{"formula": "RuSi4P4", "sg": "#1", "case": "Sn-for-P substitution (Sn_P) (site 4 of 4), site fraction 1/24", "lab value": "undoped RuSi4P4 (P1): optical gap = 1.9 eV (at an unstated temperature, by diffuse reflectance)", "xc": "r2SCAN", "calculated width of the largest electronic gap close to EF [eV]": 1.245, "calculated HOMO-LUMO gap [eV]": 0.000}
{"formula": "Sn2Ge4SeTe5", "sg": "#156", "xc": "PBEsol", "calculated width of the largest electronic gap close to EF [eV]": 0.361, "calculated HOMO-LUMO gap [eV]": 0.361}
{"formula": "HgZn5Se2Te4", "sg": "P3", "case": "Bi substituting for Se (next to 4 Zn), 25% Bi", "xc": "mTASK", "calculated width of the largest electronic gap close to EF [eV]": 1.515, "calculated HOMO-LUMO gap [eV]": 0.000}
{"formula": "double perovskite Cs2NaSbCl6", "sg": "Fm-3m", "xc": "HSE06", "calculated width of the largest electronic gap close to EF [eV]": 3.888, "calculated HOMO-LUMO gap [eV]": 3.888}
{"formula": "MoZrO5", "sg": "#15", "xc": "HSE06", "remark": "doubtful: it relaxed to a cell whose proportions differ from the given one's by over 8%", "calculated width of the largest electronic gap close to EF [eV]": 3.639, "calculated HOMO-LUMO gap [eV]": 3.639}
{"formula": "Hf5S8Se2", "sg": "#156", "case": "neutral Se monovacancy (V_Se) (site 2 of 2), cell size N_atoms = 45", "lab value": "undoped HfS1.6Se0.4 (alloy, P-3m1): band gap = 1.73 eV (300 K, optical absorption edge)", "xc": "LDA", "calculated width of the largest electronic gap close to EF [eV]": 0.263, "calculated HOMO-LUMO gap [eV]": 0.000}
{"formula": "SiS2", "sg": "P21/c", "case": "Cr substituting for Si, 1 in 12", "xc": "HSE06+D3(BJ)", "calculated width of the largest electronic gap close to EF [eV]": 2.025, "calculated HOMO-LUMO gap [eV]": 2.025, "net spin magnetic moment per cell [Bohr magnetons]": 2, "largest local spin magnetic moment μ_spin [Bohr magnetons]": 2.219}
{"formula": "Al2InAs3", "sg": "#156", "case": "neutral Al monovacancy (V_Al) (site 4 of 4), cell size N_atoms = 36", "xc": "r2SCAN", "remark": "doubtful: the moment doesn't fit the electron count, so bands are partly filled on this k-mesh", "calculated width of the largest electronic gap close to EF [eV]": 0.262, "calculated HOMO-LUMO gap [eV]": 0.000}
{"formula": "TaKN2", "sg": "#122", "case": "neutral Ta monovacancy (V_Ta), cell size N_atoms = 32", "lab value": "undoped TaKN2 (Pbca): band gap = 2.5 eV (powder, diffuse reflectance)", "xc": "r2SCAN", "calculated width of the largest electronic gap close to EF [eV]": 1.998, "calculated HOMO-LUMO gap [eV]": 0.000}
{"formula": "In8PAs6Sb", "sg": "#42", "case": "neutral antisite Sb on the As sublattice (Sb_As) (site 2 of 2), cell size N_atoms = 32", "xc": "HSE06", "calculated width of the largest electronic gap close to EF [eV]": 0.413, "calculated HOMO-LUMO gap [eV]": 0.413}
{"formula": "beta-SeO2", "xc": "LDA", "calculated width of the largest electronic gap close to EF [eV]": 3.614, "calculated HOMO-LUMO gap [eV]": 3.614}
{"formula": "Al5GaIn2N8", "sg": "#8", "case": "neutral N monovacancy (V_N) (site 3 of 8), cell size N_atoms = 32", "xc": "B3LYP", "remark": "doubtful", "calculated width of the largest electronic gap close to EF [eV]": 2.873, "net spin magnetic moment per cell [Bohr magnetons]": 0.500, "largest local spin magnetic moment μ_spin [Bohr magnetons]": 0.036}
{"formula": "ZnHgCdS3", "sg": "#25", "case": "neutral antisite Cd on the Zn sublattice (Cd_Zn) (site 1 of 2), cell size N_atoms = 24", "xc": "HISS", "calculated width of the largest electronic gap close to EF [eV]": 2.102, "calculated HOMO-LUMO gap [eV]": 2.102}
{"formula": "Ga4AlP4Sb", "sg": "Cm", "xc": "HSE06", "calculated width of the largest electronic gap close to EF [eV]": 1.426, "calculated HOMO-LUMO gap [eV]": 1.426}
{"formula": "Pb8Se5Te3", "sg": "R-3m", "case": "neutral Te-on-Se antisite (site 3 of 3), 48-atom cell", "xc": "HSE06", "calculated width of the largest electronic gap close to EF [eV]": 0.898, "calculated HOMO-LUMO gap [eV]": 0.898}
{"formula": "VTiSc2O6", "sg": "#146", "xc": "r2SCAN", "remark": "not the ground state", "calculated width of the largest electronic gap close to EF [eV]": 2.978, "calculated HOMO-LUMO gap [eV]": 0.652}